First-principles data

We ran DFT (r2SCAN) on ordered Mg0.25Hg0.75Te (P3m1) and found that its lowest optical phonon at the zone centre (negative if imaginary) is 17.60 cm⁻¹.
We ran hybrid DFT (HSE06) on CdPb5S2Se4 (P1) and found that its calculated band gap is 0.99 eV.
We ran CAM-B3LYP on RbLiMgS2 (I-4m2) and found that its calculated smallest direct gap is 7.392 eV.
We ran DFT (PBEsol) on Mg2Zn3SSe4 (R3m) ((10-10) plane strained biaxially by -1.6%) and found that its calculated smallest direct gap is 1.528 eV.
When Cs2GeP2 (Ibam) is calculated with DFT (r2SCAN), the static dielectric constant is 9.8.
When P4O2S2TeSe (Cm) is calculated with HSE06+D3(BJ), the mean electron effective mass is 0.28 m_e.
When PbZn4SSe4 (R3m) is calculated with hybrid DFT (HSE06), the formation energy is -0.75 eV/atom.
When HfAuZn2 (F-43m) is calculated with DFT (PBEsol), the volume is 16.3 Å³/atom.
When In3Sb2 (P-3m1) is calculated with DFT (PBEsol), the volume is 29.6 Å³/atom.
When Na3H2F (P-3m1) is calculated with WC, the mean electron effective mass is 0.52 m_e.
When Al4PAsSb2 (Pmm2) is calculated with SevenNet-l3i5 (machine-learned potential), the elastic Debye temperature is 300.9 K.
We ran DFT (PBEsol) on Sc2SbAs (R-3m) and found that its formation energy is -1.18 eV/atom.
When RuCuGaAl (F-43m) is calculated with DFT-LDA, the volume is 12.8 Å³/atom.
When Mn2P (I4/mcm) is calculated with DFT (PBEsol), the elastic constant C33 is 301.9 GPa, the elastic constant C44 is 102.9 GPa, the Poisson's ratio (Hill average) is 0.330, the longitudinal speed of sound in a polycrystal is 7.371 km/s, the transverse speed of sound in a polycrystal is 3.710 km/s and the elastic Debye temperature is 565.3 K.
When hexagonal FeGe (P6/mmm) (-1.2% uniaxial strain parallel to [1-100]) is calculated with DFT (r2SCAN), the net magnetic moment is 1.09 μB/atom. In experiments on unstrained FeGe (cubic B20, P213), the saturation moment per atom is 0.5 μB.
We ran PET-OMat-S (machine-learned potential) on ordered Mg0.5Zn0.5Te (P-4m2) ((100) plane strained biaxially by +0.5%) and found that its volume is 32.2 Å³/atom.